Simulation summary

B1 Er1 O3 in #167; r2SCAN; heat of formation -3.38 eV atom⁻¹
As1 F3 Hg2 in #166; r2SCAN+rVV10; cell volume per atom 22.6 Å³/atom
Hg1 Mg1 P2 S6 in #146; r2SCAN+rVV10; splitting between the top two valence bands at the VBM 0.51 eV
ScInS2 in R-3m; r2SCAN; total magnetic moment per atom 0.00 Bohr magnetons per atom
Cu1 Rb1 Se4 Sm2 in #63; r2SCAN; crystallographic density D<sub>x</sub> 5.77 g/cm3; formation energy with respect to competing phases -25 meV/atom
ZnSnSb2 in I-42d; HSE06; theoretical E<sub>gap</sub> 0.49 eV; vs observed: band gap 0.4 eV
cubic RbCdF<sub>3</sub> in #221; r2SCAN; high-frequency dielectric constant ε<sub>∞</sub> 2.30; frequency of the lowest Γ-point optical mode 69 1/cm; maximum zone-center phonon frequency with LO-TO splitting 476 1/cm
monoclinic TiO; r2SCAN+rVV10; heat of formation -2.81 eV atom⁻¹; vs observed: formation enthalpy -542.6 kJ/mol (298 K, Kubaschewski thermochemical tables)
BaPbF6 in C2/m; r2SCAN; crystallographic density D<sub>x</sub> 6.37 g/cm3; formation energy with respect to competing phases 16 meV/atom; cohesive energy 4.21 eV atom⁻¹
Sb2 Sr1 Zn1 in #129; PBEsol; total magnetic moment per atom 0.00 Bohr magnetons per atom
F1 Li2 Rh1 in #166; r2SCAN; highest magnetic moment on any atom 0.36 μ_B; absolute value of the spin polarization at E<sub>F</sub> 25 %
C4 Ca3 N4 Ru1 in #2; LDA; cell volume per atom 14.2 Å³/atom
Lu1 O6 Pb2 Sb1 in #146; r2SCAN; maximum eigenvalue of the hole effective-mass tensor 1.87 mₑ; splitting between the top two valence bands at the VBM 0.60 eV; minimum CB to CB+1 separation ΔE<sub>min</sub> around the CBM 1.20 eV; smallest energy separation to the next band among states near the valence band maximum 0.15 eV
rhombohedral ZnIn<sub>2</sub>S<sub>4</sub>; DD-RSH-CAM with spin-orbit coupling; theoretical DD-RSH-CAM minimum direct gap minus fundamental gap 0.00 eV
Al2 Ba2 O8 W1 in #100; r2SCAN; cell volume per atom 15.5 Å³/atom
O8 Pb3 V2 in #166; r2SCAN+rVV10; maximum eigenvalue of the hole effective-mass tensor 3.24 mₑ; splitting between the top two valence bands at the VBM 0.68 eV; minimum CB to CB+1 separation ΔE<sub>min</sub> around the CBM 0.00 eV; smallest energy separation to the next band among states near the valence band maximum 0.38 eV; magnitude of the exchange splitting of the conduction band edge 0.00 eV; abs(E<sub>v</sub>↑ − E<sub>v</sub>↓) 0.00 eV